First-principles data

Compound & Space group & System & experiment & Functional & Remark & Result \\
\hline
orthorhombic CuLa2N3 & No. 71 & +2.4% (100) biaxial strain, out-of-plane dimension fixed & - & DFT-r2SCAN & - & largest spin moment on one atom 0.144 μB; energy relative to the unstrained cell 18.63 meV/atom; mean in-plane stress, positive in tension 7.754 GPa \\
tetragonal VZrF6 & No. 139 & - & - & PBEsol+U & - & largest spin moment on one atom 2.221 μB \\
Mg4CoSTe4 & I-4 & - & - & DFT-r2SCAN & - & largest spin moment on one atom 2.396 μB \\
tetragonal CoIr9Ru2 & No. 123 & -0.5% isotropic strain within the (100) plane & - & optPBE-vdW & doubtful & largest spin moment on one atom 0.443 μB \\
tetragonal NdOI & No. 129 & - & - & r2SCAN+D3(BJ) & doubtful: the cell isn't fully relaxed & largest spin moment on one atom 2.676 μB \\
monoclinic FeCaOSe & No. 4 & - & FeCaOSe (Cmc21): ordered moment = 3.52 μB (for Fe, 5 K, powder neutron diffraction) & WC & - & largest spin moment on one atom 3.334 μB \\
monoclinic MnCdTe2 & No. 8 & +2% (001) biaxial strain, out-of-plane dimension fixed & - & DFT (LDA) & - & largest spin moment on one atom 4.682 μB \\
Ag2CoSnS4 & I-4 & +1% biaxial strain in the (001) plane & - & DFT (LDA) & - & largest spin moment on one atom 2.072 μB \\
FeNiF6 & R-3 & - & - & MVS & - & largest spin moment on one atom 4.008 μB \\
Sr2LuFeO6 & Fm-3m & - & - & PBEsol+U & - & largest spin moment on one atom 2.705 μB \\
TiHf2VO8 & C222 & -2% biaxial strain in the (100) plane & - & HSE12 & - & largest spin moment on one atom 0.875 μB \\
trigonal Fe2MgBa3O9 & No. 164 & - & - & DFT (LDA) & - & largest spin moment on one atom 2.122 μB \\
tetragonal ordered CsEuP0.5As0.5 & No. 99 & - & - & DFT-r2SCAN & - & largest spin moment on one atom 6.569 μB \\
monoclinic CuNa2F4 & No. 14 & -1.2% isotropic strain within the (010) plane & - & vdW-DF & - & largest spin moment on one atom 0.669 μB; energy relative to the unstrained cell 1.020 meV/atom; mean in-plane stress, positive in tension -0.923 GPa \\
tetragonal MoMnPb2O6 & No. 87 & - & - & vdW-DF-cx & doubtful & largest spin moment on one atom 3.417 μB \\
trigonal VMo2Se2Te4 & No. 156 & - & - & r2SCAN+SOC & - & largest spin moment on one atom 1.269 μB; largest orbital moment on one atom, in size 0.012 μB \\
Ta2WVS8 & P3m1 & - & - & r2SCAN+rVV10 & - & largest spin moment on one atom 1.066 μB \\
monoclinic Cr2PdTe4 & No. 12 & at the lattice parameters of PdTi2Te4 & - & DFT-HSE06 & - & largest spin moment on one atom 3.321 μB \\
NpCuSbO & P4/nmm & - & - & DFT-HSE06 & - & largest spin moment on one atom 3.533 μB \\
Cd4MnS4Se & I-4 & spins alternating (101) planes & - & DFT-r2SCAN & - & largest spin moment on one atom 4.372 μB; energy relative to the ferromagnetic start 0.72 meV per Mn atom \\
orthorhombic PuNa3O4 & No. 69 & +1.2% isotropic strain within the (001) plane & - & SOGGA & - & largest spin moment on one atom 3.302 μB \\
tetragonal TaNbVO6 & No. 102 & magnetic ordering: ferromagnetic & - & DFT-HSE06 & - & largest spin moment on one atom 2.476 μB \\
cubic MnUBa2S6 & No. 225 & +1% axial strain in the [110] direction & - & DFT-r2SCAN & - & largest spin moment on one atom 4.168 μB; energy relative to the unstrained cell 0.531 meV/atom; uniaxial stress, positive in tension 0.712 GPa \\
tetragonal Pd5VTe & No. 123 & ε = +1.5% along [001], all other strain components zero & - & DFT-HSE06 & - & largest spin moment on one atom 1.945 μB \\
ReF6 & P-31m & - & - & rev-vdW-DF2 & - & largest spin moment on one atom 0.782 μB \\
layered LiCrO2 & R-3m & -0.8% uniaxial strain along [0001] & unstrained LiCrO2 (R-3m): ordered moment = 2.68 μB (for Cr, neutron diffraction) & HSE03 & not the ground state & largest spin moment on one atom 2.869 μB \\
rhombohedral SnMnAgTlI6 & No. 146 & - & - & DFT (LDA) & - & largest spin moment on one atom 4.085 μB \\
orthorhombic ordered CrTeCl0.5I0.5 & No. 25 & at the lattice parameters of Cr2Se2ClI & - & DFT-HSE06 & - & largest spin moment on one atom 3.226 μB \\
orthorhombic VTi3O8 & No. 71 & at the lattice parameters of HfTi3O8 & - & DFT-r2SCAN & - & largest spin moment on one atom 0.900 μB \\
triclinic C10H24Cu2N4O8 & No. 2 & 2 GPa & - & HSE06+D3(BJ) & not the ground state & largest spin moment on one atom 0.721 μB \\
tetragonal CoCs5SeO2 & No. 123 & - & - & DFT-HSE06 & - & largest spin moment on one atom 1.912 μB \\
rhombohedral CrSbF6 & No. 148 & - & - & DFT-r2SCAN & - & largest spin moment on one atom 2.861 μB \\